Simulation summary

Formula	Symmetry	Case	Functional	Remark	Result	measured
Ba3SiSe4O	R3m, rhombohedral	-	r2SCAN+D3(BJ)-ATM	-	frequency of the highest optical mode at Γ in the computed cell 885.4 cm⁻¹	-
TiZrGe	P4/nmm	on the lattice of TiVGe	DFT-PBEsol	-	electron-phonon resistivity at 300 K 25.0 μΩ-cm	-
Mo3TiC2Sn2	P3m1, trigonal	constrained to the Nb3TiC2Sn2 lattice	DFT-PBEsol	doubtful: the average over energy may be far from the value at the Fermi level itself, and can even change the other way	density of states within about 0.2 eV of the Fermi energy 0.594 states/eV per atom	-
double perovskite NaLa2TaO6	-	uniaxial strain ∥ [100]: +1%	DFT (r2SCAN)	-	distance from La to its farthest first-shell neighbor 2.833 Å; average lateral strain -0.321 %	-
Cd4SSeTe2	R3m, rhombohedral	-	DFT (r2SCAN)	-	lowest Γ-point phonon frequency excluding acoustic modes (imaginary reported as negative) 23.80 cm⁻¹; directionally averaged lattice thermal conductivity κL at room temperature 3.368 W/m·K; in-plane (⊥ c) lattice thermal conductivity at room temperature 3.608 W/m·K; directionally averaged lattice thermal conductivity at room temperature without isotope scattering 3.413 W/m·K	-
MgSc2GeO6	R-3, rhombohedral	-	DFT-PBEsol	-	density 4.416 g/cm^3; average nearest-neighbor distance ⟨dNN⟩ 1.949 Å; lattice parameter a 5.263 Å; c-axis lattice parameter 13.30 Å; average Sc-site bond length (3 nearest neighbors) 2.037 Å	-
Ca2Au3	P-3m1, trigonal	-	WC	-	atomic volume 24.0 Å³/atom	-
ZnSiO3	Amm2, orthorhombic	-	vdW-DF-cx	-	formation enthalpy -2.27 eV per atom	ZnSiO3 (phase not stated): formation enthalpy = -1263 kJ/mol, or -2.6171 eV/atom (298 K)
NbZr2CN2	I4mm, tetragonal	-	DFT-PBEsol	-	density of states within about 0.2 eV of the Fermi energy 0.311 states/eV per atom; VRH shear modulus G 168.6 GPa; E_VRH 419.9 GPa; c11 489.2 GPa; c12 225.9 GPa; c13 111.5 GPa	-
NiZnAl	P42/mmc	-	DFT (r2SCAN)	-	density 5.692 g/cm^3; average nearest-neighbor distance ⟨dNN⟩ 2.435 Å; lattice parameter a 4.125 Å; c-axis lattice parameter 5.179 Å; average Al-site bond length (10 nearest neighbors) 2.659 Å	-
Li2HgBr2I2	P1, triclinic	-	DFT-PBEsol	-	calculated Eg (direct) 2.138 eV	-
YRhTe	F-43m, cubic	ε_biax = -2.4% in the (111) plane	TM	-	elastic strain energy 15.29 meV per atom; mean in-plane stress σ∥ (positive = tensile) -4.598 GPa	-
Pd2Pt2Al	C2/m, monoclinic	-	hybrid DFT (HSE06)	-	atomic volume 14.7 Å³/atom	-
Ba2GeAl	R3m, rhombohedral	-	PET-OMAD-S (machine-learned potential)	-	lowest Γ-point phonon frequency excluding acoustic modes (imaginary reported as negative) -97.64 cm⁻¹	-
TiNi2Ge	P63/mmc, hexagonal	-	GAM	-	formation enthalpy -0.45 eV per atom	-
Mg6Ga3Si2Ge	C2, monoclinic	ε_biax = -2.4% in the (001) plane	PET-OMAD-S (machine-learned potential)	-	lowest Γ-point phonon frequency excluding acoustic modes (imaginary reported as negative) 67.67 cm⁻¹	-
MgZnHg4Se4Te2	Cm, monoclinic	pressurized to 4 GPa	hybrid DFT (HSE06)	-	calculated band gap Eg 0.88 eV	-
Zn4O3S	I-42m	at 4 GPa	DFT (r2SCAN)	-	volumetric strain -2.924 %	-
α-SnS	Pnma, orthorhombic	uniaxial strain ∥ [001]: +2%	DFT (LDA)	-	calculated band gap Eg 0.97 eV	unstrained SnS (orthorhombic, Pnma): band gap = 1.08 eV
BaSi	Pnma	-	DFT (r2SCAN)	-	formation enthalpy -0.52 eV per atom	BaSi (Cmcm): formation enthalpy = -100.2 kJ/mol (powder, Knudsen effusion vapour pressures)
Cd3Zn2S4Te	Imm2, orthorhombic	-	DFT-PBEsol	-	calculated band gap Eg 0.35 eV	-
BeZnTe2	Pmn21, orthorhombic	uniaxial strain ∥ [001]: -1.2%	vdW-DF2	-	elastic strain energy 0.625 meV per atom; axial stress under uniaxial loading (tensile positive) -0.582 GPa	-
AgCuGa	P-6m2, hexagonal	-	DFT-PBEsol	without LO-TO splitting	highest-frequency Γ mode without LO–TO splitting 213 cm⁻¹	-
wurtzite GaAs	P63mc, hexagonal	ε_biax = -1% in the (11-20) plane	PET-OMAD-S (machine-learned potential)	-	elastic strain energy 1.771 meV per atom; mean in-plane stress σ∥ (positive = tensile) -1.289 GPa	-